| crystal | space group | system | method | average volume per atom [A^3/atom] | measured |
|---|---|---|---|---|---|
| monoclinic LiSc2OsO6 | P2_1/c, No. 14 | biaxially strained by +1% in the (001) plane | r2SCAN | 10.6 | - |
| TaNbW2Se6Te2 | P3m1 | - | rVV10 | 23.3 | - |
| P | Pm-3m | at 2.5 GPa | LDA | 13.8 | P (Cmce) at ambient pressure: volume = 19.03 Å³/atom (293 K, diffraction) |
| tetragonal Ru2CoPt4Cu | P4/mmm, No. 123 | biaxially strained by -1.5% in the (001) plane | PBEsol | 13.5 | - |